The P(Ge) defect (site 3 of 6) in orthorhombic SnSiGe2 in Pmm2, no. 25 (1 out of 16) was studied in hybrid DFT (HSE06), where its calculated occupied-unoccupied gap equals 0.000 eV.

Within DFT (PBEsol), the Sb(Pb) defect in hexagonal Hf5CuPb3 in P6_3/mcm, no. 193 (1 out of 12) is found to have a density of states within about 0.4 eV of the Fermi energy of 0.700 states/eV per atom.

The (001) surface of CdSn4Se5 in I4/mmm (14.7 Å film) was studied in DFT (PBEsol), where its surface formation energy equals 0.29 J/m².

As measured, FePt3 (Pm-3m) has a formation enthalpy of -82.6 kJ/mol, or -0.214 eV per atom (give or take 0.024). hexagonal FePt3 in P6_3/mmc, no. 194 was studied in hybrid DFT (HSE06) (remark: doubtful: it includes the strain energy of another functional's geometry), where its E_form equals -0.42 eV per atom.